Computed values

Formula & Symmetry & System & Method & Theoretical lowest direct bandgap [eV] & expt. \\
\hline
BeCu$_{2}$GeS$_{4}$ & I-42m & - & PBEsol+D3 & 0.365 & - \\
Li$_{2}$O & P4$_{2}$/mnm & -2.4% (110) biaxial strain & HSE06 hybrid DFT & 5.099 & - \\
ordered MgSn$_{0.5}$Si$_{0.5}$As$_{2}$ & I-4 & - & DFT-LDA & 0.917 & - \\
Ba$_{3}$Y$_{4}$O$_{9}$ & R3 & - & DD-r2SCANH+SOC & 5.953 & band gap 5.59 eV (powder, diffuse reflectance) \\
PoAlGaSe$_{4}$ & I-4 & - & DSH & 2.822 & - \\
YKFr2Br6 & Fm-3m & - & r2SCAN meta-GGA & 4.866 & - \\
Zn$_{6}$TiO$_{8}$ & Fm-3m & uniaxial [111] strain of -1.5% & HISS & 4.366 & - \\
ordered K$_{0.5}$Na$_{0.5}$RbSe & P4mm & - & r2SCAN meta-GGA & 1.973 & - \\
YScCu$_{2}$O$_{2}$Te$_{2}$ & P4mm & in the YScCu$_{2}$O$_{2}$Se$_{2}$ lattice & r2SCAN meta-GGA & 1.824 & - \\
GeSi$_{5}$ & Imm2 & under 4 GPa & HSE12s & 1.550 & - \\
GaSiS & R-3m & - & HSE06 hybrid DFT & 1.753 & - \\
Al$_{2}$B$_{4}$N$_{3}$P$_{3}$ & C222 & uniaxial [100] strain of +1.5% & MN12-SX & 1.492 & - \\